[DFT-PBEsol] rutile-type PdF₂ in P4₂/mnm, (100) facet, 9.6 Å thick layer: N(E) within ~0.2 eV of E_F = 0.767 states/eV per atom
[DFT-PBEsol] Ta2NbN3 in Amm2, (010) surface, 5.9 Å film: N(E) within ~0.2 eV of E_F = 0.567 states/eV per atom
[DFT-PBEsol] trigonal Co1 Ni1 Ru1 in P3m1, (11-20) facet, 3.9 Å thick layer: N(E) within ~0.2 eV of E_F = 1.687 states/eV per atom, spin polarisation in the vicinity of the Fermi level = -32.70 %, maximum spin magnetic moment on a single atom = 1.803 μB
[DFT (r2SCAN)] HfZrCN in R3m: N(E) within ~0.2 eV of E_F = 0.226 states/eV per atom, average Fermi velocity = 8.956 10⁵ m/s
[DFT-PBE] RuNiGeSi in P21 (remark: doubtful): N(E) within ~0.2 eV of E_F = 0.165 states/eV per atom
[DFT-PBEsol] hexagonal Mo1 N1 in P6₃/mmc, (10-10) facet, 12.3 Å thick layer: N(E) within ~0.2 eV of E_F = 0.522 states/eV per atom
[DFT-PBEsol] Cu2Sb-type MnAlGe: N(E) within ~0.2 eV of E_F = 0.538 states/eV per atom, spin polarisation in the vicinity of the Fermi level = -52.11 %, maximum spin magnetic moment on a single atom = 1.726 μB; vs observed: ordered moment = 1.4 μB (powder, for Mn, neutron diffraction)
[DFT-PBEsol] orthorhombic Cu2 Ni1 in Immm, (010) facet, 7.2 Å thick layer (remark: doubtful): N(E) within ~0.2 eV of E_F = 0.801 states/eV per atom
[revPBE] Cu in Fm-3m, (110) surface, 6.3 Å film (remark: doubtful): N(E) within ~0.2 eV of E_F = 0.359 states/eV per atom
[BLYP] cubic Mo1 O2 in Fd-3m, (001) facet, 4.1 Å thick layer: N(E) within ~0.2 eV of E_F = 0.404 states/eV per atom
[PBE+D3(BJ)] tetragonal Ag2 Cd1 Li1 in P4/mmm, (110) facet, 9.1 Å thick layer: N(E) within ~0.2 eV of E_F = 0.380 states/eV per atom
[DFT-PBE] MnP-type IrSi, (001) facet, 6.3 Å thick layer: N(E) within ~0.2 eV of E_F = 0.461 states/eV per atom
[revPBE] rock-salt GeC in Fm-3m, (001) facet, 10.9 Å thick layer (remark: doubtful): N(E) within ~0.2 eV of E_F = 0.330 states/eV per atom
[DFT (LDA)] hexagonal Hf1 N2 W1 in P-6m2, (11-20) facet, 7.3 Å thick layer: N(E) within ~0.2 eV of E_F = 0.294 states/eV per atom
[RPBE] trigonal Co1 Ir2 in P-3m1: N(E) within ~0.2 eV of E_F = 1.060 states/eV per atom, average Fermi velocity = 4.655 10⁵ m/s, spin polarisation in the vicinity of the Fermi level = -16.00 %, maximum spin magnetic moment on a single atom = 1.470 μB
[DFT (LDA)] orthorhombic PtSi in Pnma, (100) facet, 11.2 Å thick layer: N(E) within ~0.2 eV of E_F = 0.282 states/eV per atom
[DFT-PBE] HfMoN2 in P-6m2: N(E) within ~0.2 eV of E_F = 0.620 states/eV per atom, average Fermi velocity = 2.828 10⁵ m/s
[DFT-PBE] Ti2SiGe in P-6m2, (010) surface, 7.0 Å film: N(E) within ~0.2 eV of E_F = 1.068 states/eV per atom
[DFT (r2SCAN)] HfVS4 in C2/m: N(E) within ~0.2 eV of E_F = 0.325 states/eV per atom, spin polarisation in the vicinity of the Fermi level = 88.90 %, maximum spin magnetic moment on a single atom = 1.128 μB
[DFT-PBE] Pt2GeSi in Pmc21, (010) surface, 6.1 Å film: N(E) within ~0.2 eV of E_F = 0.539 states/eV per atom
[DFT-PBEsol] orthorhombic Mn1 P1 in Pnma, (100) facet, 5.1 Å thick layer: N(E) within ~0.2 eV of E_F = 0.742 states/eV per atom, spin polarisation in the vicinity of the Fermi level = -11.58 %, maximum spin magnetic moment on a single atom = 2.064 μB
[DFT-PBE] MoP2 in Cmc21: N(E) within ~0.2 eV of E_F = 0.165 states/eV per atom
[DFT-PBEsol] hexagonal Co2 Mg1 in P6₃/mmc, (10-10) facet, 8.2 Å thick layer: N(E) within ~0.2 eV of E_F = 1.009 states/eV per atom, spin polarisation in the vicinity of the Fermi level = -53.10 %, maximum spin magnetic moment on a single atom = 1.605 μB
[DFT-PBEsol] Nb3Sn in Pm-3m, (111) surface, 4.8 Å film (remark: doubtful: the k-mesh, or the interpolation on it, may be too coarse): N(E) within ~0.2 eV of E_F = 1.113 states/eV per atom